Crystal  Space group  System  Functional  Volume per atom [Å3/atom]  experiment
La2Os2Ir3B4  Fmmm  -  PBE  15  -
BiC6F3  P-1  -  r2SCAN+rVV10  11  -
rutile WO2  -  nonmagnetic calculation  PBE  11  WO2 (P21/c): volume = 11.09 Å³/atom (diffraction)
manganese iron carbide (Mn2Fe6C)  Fm-3m  -  r²SCAN  11  -